{"formula": "AgCuGa₂O₄", "sg": "P-6m2, No. 187", "xc": "r2SCAN", "remark": "or more", "largest principal effective mass of holes [m₀]": 50}
{"formula": "Hg₄I₇Br", "sg": "P-1, No. 2", "xc": "HSE06", "calculated bandgap [eV]": 2.05}
{"formula": "half-Heusler TiNiSn", "sg": "F-43m", "xc": "r2SCAN", "E_form [eV per atom]": -0.58}
{"formula": "(1 0 1)-oriented TiNiSi-type NbOsSi surface", "xc": "r2SCAN", "γ_surf [J m⁻²]": 2.55}
{"formula": "In₃₁NbTe₁₆Se₃₂", "sg": "Cm, No. 8", "xc": "r2SCAN+rVV10", "remark": "the magnetic order is undecided", "largest atomic magnetic moment [μB]": 1.16, "saturation magnetisation μ_0M_s [T]": 0.01, "E(lowest non-FM order) − E(FM) [meV per magnetic atom]": 0.0}
{"formula": "In₂TeSe₄", "sg": "C2/m, No. 12", "case": "elements: metals", "xc": "r2SCAN+rVV10", "lowest energy change on exchanging the positions of two dissimilar atoms [eV]": 1.59}
{"formula": "BaSrSiS4", "sg": "P21/c", "xc": "HSE06", "calculated smallest valence-to-conduction band separation at the same k-point [eV]": 4.13, "calculated E_gap with SO coupling [eV]": 4.08}
{"formula": "L12 TiIr3", "sg": "Pm-3m", "case": "(111) surface", "xc": "r2SCAN", "work function [eV]": 5.01}
{"formula": "La₃AgSnSe₇", "sg": "P6₃, No. 173", "lab value": "density 6.29 g/cm³ (hexagonal, single crystal, X-ray density)", "xc": "HSE06", "calculated smallest valence-to-conduction band separation at the same k-point [eV]": 2.38, "calculated density [g/cm³]": 6.17, "E_compound − E_competing phases [meV/atom]": -28}
{"formula": "wurtzite ZnS", "sg": "P63mc", "case": "interstitial O", "xc": "r2SCAN, against HSE06's band edges", "EC − ED [eV]": 2.91, "acceptor ionization energy [eV]": 2.37, "depth of the defect's deepest level from the nearer band edge [eV]": 1.07}
{"formula": "titanium monosulphide (TiS)", "sg": "P-6m2, No. 187", "xc": "r2SCAN", "net spin moment [Bohr magnetons per atom]": 0.00}
{"formula": "rock-salt stannous telluride", "sg": "Fm-3m, No. 225", "lab value": "band gap 0.18 eV (NaCl type, at L)", "xc": "HSE06", "calculated bandgap [eV]": 0.25}
{"formula": "ScTi₄N₅", "sg": "I4/m, No. 87", "xc": "r2SCAN", "calculated bandgap [eV]": 0.00}
{"formula": "indium monophosphide (InP)", "case": "Li incorporated on the In sublattice", "xc": "a hydrogen-like model (on r2SCAN+rVV10's band mass)", "remark": "a hydrogen-like estimate", "acceptor ionization energy [eV]": 0.04, "depth of the defect's deepest level from the nearer band edge [eV]": 0.18}
{"formula": "Cs₂Zn₃S₄", "sg": "Ibam, No. 72", "xc": "r2SCAN+rVV10", "degree of elongation of the equilibrium particle shape": 1.19, "Wulff shape flatness": 1.11, "area-averaged γ of the equilibrium crystal shape (ECS) [J m⁻²]": 0.45, "formation energy at a particle size of 5 nm [eV per atom]": -1.098, "particle sphericity from the Wulff construction": 0.93}
{"formula": "clinopyroxene zinc metasilicate", "sg": "C2/c, No. 15", "xc": "r2SCAN", "r2SCAN electronic dielectric constant": 3.05}
{"formula": "Zr₂Cu₂Al", "sg": "Cmmm, No. 65", "xc": "r2SCAN", "mean atomic volume [Å^3/atom]": 16.9}
{"formula": "YIrGe", "sg": "Pnma, No. 62", "xc": "r2SCAN+rVV10", "calculated bandgap [eV]": 0.00}
{"formula": "calcite (calcium carbonate)", "xc": "an estimate of Ce³⁺'s light (PBEsol ΔSCF and a learned potential's force constants)", "estimated Ce³⁺ Stokes shift [eV]": 0.31, "estimated spectral width of each of the two luminescence bands of trivalent cerium at room temperature [meV]": 225}
{"formula": "Ga₂SiSe", "sg": "I-42d, No. 122", "xc": "r2SCAN", "bulk modulus B0 [GPa]": 64}
{"formula": "Bi₃NbO₇", "sg": "C222₁, No. 20", "case": "start: r²SCAN", "xc": "GW (G0W0@r2SCAN)", "calculated bandgap [eV]": 3.21}
{"formula": "(1 0 1)-oriented Sr₃CaSi₂O₈ surface", "sg": "C2/c, No. 15", "xc": "r2SCAN", "γ_surf [J m⁻²]": 1.17}
{"formula": "MgZn₃Se₄", "sg": "P-43m, No. 215", "xc": "r2SCAN+rVV10", "net spin moment [Bohr magnetons per atom]": 0.00}
{"formula": "MgRuGa", "sg": "Cmcm, No. 63", "xc": "r2SCAN", "mean atomic volume [Å^3/atom]": 15.7}
{"formula": "Gd2Ni2Sn", "sg": "Immm", "xc": "r2SCAN+rVV10", "largest atomic magnetic moment [μB]": 7.19, "saturation magnetisation μ_0M_s [T]": 1.70, "absolute spin polarisation at the Fermi level [%]": 37, "E(lowest non-FM order) − E(FM) [meV per magnetic atom]": 10}
{"formula": "AgCd₁₅O₈Te₈", "sg": "C2, No. 5", "xc": "r2SCAN", "shear modulus μ [GPa]": 13, "Young's modulus of elasticity [GPa]": 38}
{"formula": "Cu₂MgSiSe₂S₂", "sg": "C2, No. 5", "xc": "the study of doping limits (r2SCAN, against HSE06's band edges)", "n-type Fermi-level limit below EC [eV]": 1.397, "p-type doping limit above the VBM [eV]": 0.09}
{"formula": "PbZnIn₂O₆", "sg": "R3, No. 146", "xc": "HSE06", "calculated smallest valence-to-conduction band separation at the same k-point [eV]": 1.87}
{"formula": "(0 0 1)-oriented Sc₃NiSi₃ surface", "sg": "C2/m, No. 12", "case": "no spin", "xc": "r2SCAN+rVV10", "γ_surf [J m⁻²]": 1.72}
{"formula": "(1 1 0)-oriented Sc₃BO₆ surface", "sg": "Pnma, No. 62", "xc": "r2SCAN+rVV10", "γ_surf [J m⁻²]": 1.65}
{"formula": "Co₄Ni₃", "sg": "P6₃/m, No. 176", "xc": "r2SCAN", "shear modulus μ [GPa]": 101, "Young's modulus of elasticity [GPa]": 263}
{"formula": "Ag₂PdF₄", "sg": "I4/mmm, No. 139", "xc": "HSE06", "calculated bandgap [eV]": 3.29}